{"compound": "CaF2", "space_group": "P4/mmm", "expt.": "CaF2 (fluorite, Fm-3m): smallest direct gap 11.7 eV (single crystal, Γ15-Γ1 interband transition, above exciton peak, reflection spectra)", "method": "HSEsol", "computed lowest direct band-gap energy E_dir [eV]": 7.999}
{"compound": "ordered Sn0.4Ge0.6", "space_group": "No. 166", "system": "(0001) biaxial strain, ε = -1.6%", "method": "PET-OMat-S (machine-learned potential)", "volume [Å3/atom]": 28.1}
{"compound": "Gd5Co6In11", "space_group": "No. 65", "method": "PBE+U", "magnetic moment [μ_B/atom]": 1.53}
{"compound": "Ti3Fe5B2", "space_group": "No. 127", "method": "PBE", "formation energy per atom [eV per atom]": -0.49}
{"compound": "Cr3SiO8", "space_group": "No. 47", "system": "+2.4% [001] uniaxial strain, lateral dimensions fixed", "method": "PBEsol", "density of states within about 0.4 eV of the Fermi energy [states/eV per atom]": 0.334, "spin polarization near E_F [%]": 98.51, "largest local spin magnetic moment μ_spin [Bohr magnetons]": 2.137}
{"compound": "Ni3Cu3Si2", "space_group": "No. 25", "method": "LDA", "formation energy per atom [eV per atom]": -0.27}
{"compound": "Si2CGe", "space_group": "P3m1", "method": "SCAN", "density of states within about 0.4 eV of the Fermi energy [states/eV per atom]": 0.179}
{"compound": "ordered In0.5Ga0.5Se", "space_group": "No. 164", "system": "(0001) biaxial strain, ε = +1.2%", "method": "PET-OMAD-S+D3(BJ) (machine-learned potential)", "elastic strain energy [meV atom⁻¹]": 2.083, "average in-plane stress (σ_xx + σ_yy)/2 (tensile > 0) [GPa]": 1.082}
{"compound": "Rb2N2O3Se2S", "space_group": "No. 6", "system": "(001) biaxial strain, ε = +1.6%", "method": "MACE-MPA-0+D3(BJ) (machine-learned potential)", "volume [Å3/atom]": 24.2}
{"compound": "FeCoPtNi", "space_group": "No. 47", "method": "optB88-vdW", "density of states within about 0.2 eV of the Fermi energy [states/eV per atom]": 0.684, "spin polarization near E_F [%]": -36.90, "largest local spin magnetic moment μ_spin [Bohr magnetons]": 2.821}
{"compound": "AlB2-type tantalum diboride", "system": "under biaxial strain of +1.5% in the (0001) plane, other dimensions fixed", "method": "LDA", "density of states within about 0.2 eV of the Fermi energy [states/eV per atom]": 0.315, "mean Fermi velocity ⟨v_F⟩ [10⁵ m/s]": 8.994, "elastic strain energy [meV atom⁻¹]": 9.603, "average in-plane stress (σ_xx + σ_yy)/2 (tensile > 0) [GPa]": 11.21}
{"compound": "YNi2Si2", "space_group": "No. 139", "system": "at p = 4 GPa", "method": "PBEsol", "density of states within about 0.2 eV of the Fermi energy [states/eV per atom]": 0.597}
{"compound": "anatase (titanium dioxide)", "system": "(100) biaxial strain, ε = -2%", "expt.": "unstrained TiO2 (I41/amd): volume 12.01 Å³/atom (diffraction)", "method": "r2SCAN", "volume [Å3/atom]": 11.1}
{"compound": "Bi2O2Se", "space_group": "I4/mmm", "system": "-0.8% biaxial strain in the (001) plane", "method": "RPBE", "computed band-gap energy [eV]": 0.69}
{"compound": "HfSnS4", "space_group": "No. 156", "system": "(0001) biaxial strain, ε = +1%", "method": "PET-OMat-S+D3(BJ) (machine-learned potential)", "volume [Å3/atom]": 22.6}
{"compound": "Mo4MnFeB4", "space_group": "P4/m", "method": "SevenNet-0 (machine-learned potential)", "bulk modulus B_0 [GPa]": 296}
{"compound": "magnesium germanium nitride", "space_group": "No. 156", "system": "under biaxial strain of -2.25% in the (0001) plane, other dimensions fixed", "method": "PBEsol", "mean nearest-neighbour (NN) spacing [Å]": 1.863, "longest N bond length in the first coordination shell [Å]": 2.120}
{"compound": "magnesium plumbide", "space_group": "No. 225", "system": "(001) biaxial strain, ε = -1.5%", "method": "EAM (force field)", "remark": "without LO-TO splitting", "ω_max(Γ) [cm⁻¹]": 161}
{"compound": "L10 VIr", "space_group": "P4/mmm", "system": "+1.5% biaxial strain in the (001) plane, other dimensions held", "method": "WC", "density of states within about 0.2 eV of the Fermi energy [states/eV per atom]": 1.112, "mean Fermi velocity ⟨v_F⟩ [10⁵ m/s]": 4.295}
{"compound": "TiCr3Al2C2", "space_group": "No. 156", "system": "+2% strain applied along the [11-20] axis", "method": "PBEsol", "mean strain normal to the load axis [%]": -0.423}
{"compound": "ordered SnS0.5Se0.5", "space_group": "No. 31", "system": "-0.5% strain applied along the [001] axis", "method": "HSE06", "computed band-gap energy [eV]": 1.13}
{"compound": "HfMoN", "space_group": "No. 156", "method": "r2SCAN", "density of states within about 0.2 eV of the Fermi energy [states/eV per atom]": 0.301, "mean Fermi velocity ⟨v_F⟩ [10⁵ m/s]": 5.979}
{"compound": "PbSiC2", "space_group": "No. 156", "system": "(10-10) biaxial strain, ε = -0.5%", "method": "PBE", "remark": "doubtful", "mean clamped-ion dielectric constant": 10.84}
{"compound": "La2MoN2O2", "space_group": "P-6m2", "system": "at 2.5 GPa", "method": "HSEsol", "computed band-gap energy [eV]": 0.00}
{"compound": "Fe4Co", "space_group": "No. 166", "system": "(0001) biaxial strain, ε = -2.4%", "method": "PBEsol", "remark": "doubtful", "out-of-plane strain normal to (0001) [%]": 1.070}
{"compound": "TiVC2", "space_group": "No. 123", "method": "PET-OMAD-S (machine-learned potential)", "volume [Å3/atom]": 9.3}
{"compound": "CrAlO2Cl2", "space_group": "No. 25", "system": "+1.5% strain applied along the [010] axis", "method": "HSE06", "largest local spin magnetic moment μ_spin [Bohr magnetons]": 2.933}
{"compound": "low quartz (silica)", "method": "PBE", "ΔE relative to C2221 [meV atom⁻¹]": 6.20}
{"compound": "PdRu3Ge4", "space_group": "Pm", "method": "PET-OMat-S (machine-learned potential)", "formation energy per atom [eV per atom]": -0.29}
{"compound": "Zr3Mo2N5", "space_group": "R-3m", "system": "at 4 GPa", "method": "PBEsol", "a [Å]": 3.154, "c [Å]": 37.70, "crystallographic density D_x [g/cm^3]": 8.215, "mean nearest-neighbour (NN) spacing [Å]": 2.203, "d_min(Mo–first shell) [Å]": 2.181, "longest Mo bond length in the first coordination shell [Å]": 2.185}
{"compound": "wurtzite AlAs", "space_group": "P63mc", "expt.": "AlAs (F-43m): shear modulus 44 GPa, Young's modulus 116 GPa", "method": "SevenNet-0 (machine-learned potential)", "Hill shear modulus [GPa]": 33.87, "VRH-averaged elastic modulus E [GPa]": 87.03, "elastic constant C11 [GPa]": 114.7, "elastic constant C12 [GPa]": 48.85, "elastic constant C13 [GPa]": 38.47, "elastic constant C33 [GPa]": 125.6}
{"compound": "SnGe2C", "space_group": "P3m1", "method": "vdW-DF", "elastic constant C44 [GPa]": -2.76}